Computed values

Q: What does GGA-PBEsol give for TiRuCoP2 in I-4m2, no. 119?
A: The lowest optical-branch frequency at the BZ center (negative for an imaginary mode) is 98.63 cm⁻¹.

Task: estimate the HSE result for D022 tantalum trialuminide (shear strain of +1.5% between the [100] and [001] directions).
Answer: lowest optical-branch frequency at the BZ center (negative for an imaginary mode) 165.2 cm⁻¹

Q: What does BEEF-vdW give for NaAuS2 in P4/mbm, no. 127?
A: The lowest optical-branch frequency at the BZ center (negative for an imaginary mode) is -32.19 cm⁻¹.

Q: What does r²SCAN give for kesterite-type copper zinc tin sulfide ((001) in-plane biaxial strain of +2.4%)?
A: The lowest optical-branch frequency at the BZ center (negative for an imaginary mode) is 75.32 cm⁻¹, the lattice thermal conductivity at 300 K, averaged over x, y and z is 7.107 W/m-K, the κL (⊥ c, 300 K) is 7.113 W/m-K, the c-axis lattice thermal conductivity at 300 K is 7.095 W/m-K and the Tr(κL)/3 at 300 K with zero isotopic mass variance is 7.157 W/m-K.
When unstrained Cu2ZnSnS4 (I-4) is measured, the thermal conductivity is 4.72 W/(m K) (300 K) and the thermal conductivity is 5.1 W/(m K) (single crystal, 295 K, 3-omega method).

Task: estimate the r²SCAN+D3(BJ) result for boron monoselenide in R-3m, no. 166 (at p = 1.5 GPa).
Answer: lowest optical-branch frequency at the BZ center (negative for an imaginary mode) 134.2 cm⁻¹

Q: What does GGA-PBEsol give for LiKO in R3m, no. 160?
A: The lowest optical-branch frequency at the BZ center (negative for an imaginary mode) is 180.5 cm⁻¹, the relative permittivity εr (electronic contribution, averaged over directions) is 3.226 and the mean long-wavelength refractive index is 1.796.

Q: What does r²SCAN give for MgScCu4 in F-43m, no. 216 ([111] axis strained uniaxially by -1%)?
A: The lowest optical-branch frequency at the BZ center (negative for an imaginary mode) is 119.2 cm⁻¹.

Q: What does GGA-PBEsol give for AuGaSSe in I212121, no. 24?
A: The lowest optical-branch frequency at the BZ center (negative for an imaginary mode) is -35.01 cm⁻¹.

Q: What does GGA-PBEsol give for ScBiSbInO6 in R3, no. 146 (at p = 8 GPa)?
A: The lowest optical-branch frequency at the BZ center (negative for an imaginary mode) is 94.54 cm⁻¹, the relative permittivity εr (electronic contribution, averaged over directions) is 6.274, the mean long-wavelength refractive index is 2.505 and the optical birefringence (extraordinary minus ordinary) is -0.120.

Q: What does GGA-PBEsol give for ZrPtGe in P-62m, no. 189?
A: The lowest optical-branch frequency at the BZ center (negative for an imaginary mode) is 42.18 cm⁻¹.

Q: What does rVV10 give for indium(II) telluride in R3m, no. 160?
A: The lowest optical-branch frequency at the BZ center (negative for an imaginary mode) is 31.77 cm⁻¹.

Q: What does PET-OMAD-S (machine-learned potential) give for RhCuAl6 in Cmmm, no. 65?
A: The lowest optical-branch frequency at the BZ center (negative for an imaginary mode) is 94.14 cm⁻¹.

Q: What does HSE give for Cs3TeO4H in P-43m, no. 215?
A: The lowest optical-branch frequency at the BZ center (negative for an imaginary mode) is 39.32 cm⁻¹.

Task: estimate the PET-OMat-S (machine-learned potential) result for Ba3PtAu2P3 in R32, no. 155.
Answer: lowest optical-branch frequency at the BZ center (negative for an imaginary mode) 50.99 cm⁻¹

Q: What does GGA-PBEsol give for Rb2PdF5 in P4/mmm, no. 123 ((100) in-plane biaxial strain of +2.4%)?
A: The lowest optical-branch frequency at the BZ center (negative for an imaginary mode) is 34.04 cm⁻¹.

Task: estimate the GGA-PBEsol result for TaNbMo2 in F-43m.
Answer: lowest optical-branch frequency at the BZ center (negative for an imaginary mode) 187.9 cm⁻¹, λ 0.304 and average distance an electron travels between collisions at 300 K 13.29 nm

Q: What does PET-OMat-S (machine-learned potential) give for PdB in Cmcm, no. 63 (remark: doubtful: it relaxed to a cell whose proportions differ from the given one's by over 8%)?
A: The lowest optical-branch frequency at the BZ center (negative for an imaginary mode) is -103.1 cm⁻¹.

Task: estimate the GGA-PBEsol result for ordered Mg0.5Cd0.5Te in P-4m2, no. 115 (at p = 1.5 GPa).
Answer: lowest optical-branch frequency at the BZ center (negative for an imaginary mode) 37.13 cm⁻¹ and c-axis lattice thermal conductivity at 300 K 3.304 W/m-K

Q: What does PET-OMAD-S (machine-learned potential) give for ordered CdSe0.8Te0.2 in R3m, no. 160?
A: The lowest optical-branch frequency at the BZ center (negative for an imaginary mode) is 21.28 cm⁻¹, the lattice thermal conductivity at 300 K, averaged over x, y and z is 3.952 W/m-K, the κL (⊥ c, 300 K) is 4.048 W/m-K, the c-axis lattice thermal conductivity at 300 K is 3.758 W/m-K and the Tr(κL)/3 at 300 K with zero isotopic mass variance is 4.012 W/m-K.

Q: What does PET-OMat-S+D3(BJ) (machine-learned potential) give for AgCd2AlS4 in I-42m, no. 121?
A: The lowest optical-branch frequency at the BZ center (negative for an imaginary mode) is 35.29 cm⁻¹.

Q: What does PET-OMat-S (machine-learned potential) give for LaHf2Ga2 in I4/mmm, no. 139?
A: The lowest optical-branch frequency at the BZ center (negative for an imaginary mode) is 64.25 cm⁻¹.

Task: estimate the GGA-PBEsol result for wurtzite beryllium selenide (shear strain of +4.5% between the [1-100] and [11-20] directions).
Answer: lowest optical-branch frequency at the BZ center (negative for an imaginary mode) 92.94 cm⁻¹, lattice thermal conductivity at 300 K, averaged over x, y and z 83.72 W/m-K, κL (⊥ c, 300 K) 84.87 W/m-K, c-axis lattice thermal conductivity at 300 K 81.42 W/m-K and Tr(κL)/3 at 300 K with zero isotopic mass variance 184.4 W/m-K

Task: estimate the GGA-PBEsol result for TaVTi4Ga2 in I4/mmm, no. 139.
Answer: lowest optical-branch frequency at the BZ center (negative for an imaginary mode) 78.75 cm⁻¹

Q: What does r²SCAN give for Ni2CuIn in I4/mmm?
A: The lowest optical-branch frequency at the BZ center (negative for an imaginary mode) is 146.8 cm⁻¹, the ab-plane electron-phonon resistivity at 300 K is 6.276 μΩ·cm, the c-axis ρe-ph at 300 K is 2.937 μΩ·cm, the λ is 0.134 and the average distance an electron travels between collisions at 300 K is 23.16 nm.

Task: estimate the r²SCAN result for KZn4P2As in P4/mmm.
Answer: lowest optical-branch frequency at the BZ center (negative for an imaginary mode) 53.32 cm⁻¹

Q: What does GGA-PBEsol give for CoNiAg4 in P4/mmm, no. 123 (keeping the CoNiCu4 lattice)?
A: The lowest optical-branch frequency at the BZ center (negative for an imaginary mode) is 109.8 cm⁻¹.

Q: What does PBEsol+D3 give for Na4AgCl5 in R-3m?
A: The lowest optical-branch frequency at the BZ center (negative for an imaginary mode) is 55.12 cm⁻¹.

Task: estimate the r²SCAN result for cadmium indium telluride in I4/m, no. 87.
Answer: lowest optical-branch frequency at the BZ center (negative for an imaginary mode) 46.22 cm⁻¹

Task: estimate the AM05 result for L10 PdCu in P4/mmm, no. 123.
Answer: lowest optical-branch frequency at the BZ center (negative for an imaginary mode) 230.4 cm⁻¹

Task: estimate the MACE-MPA-0 (machine-learned potential) result for TaNbCN in P63mc.
Answer: lowest optical-branch frequency at the BZ center (negative for an imaginary mode) 65.59 cm⁻¹

Task: estimate the r²SCAN result for CdBi2PbO6 in R3.
Answer: lowest optical-branch frequency at the BZ center (negative for an imaginary mode) 77.85 cm⁻¹

Q: What does GGA-PBEsol give for Cs2HgS2 in I4/mmm, no. 139?
A: The lowest optical-branch frequency at the BZ center (negative for an imaginary mode) is 19.86 cm⁻¹, the lattice thermal conductivity at 300 K, averaged over x, y and z is 1.138 W/m-K, the κL (⊥ c, 300 K) is 1.130 W/m-K, the c-axis lattice thermal conductivity at 300 K is 1.156 W/m-K and the Tr(κL)/3 at 300 K with zero isotopic mass variance is 1.140 W/m-K.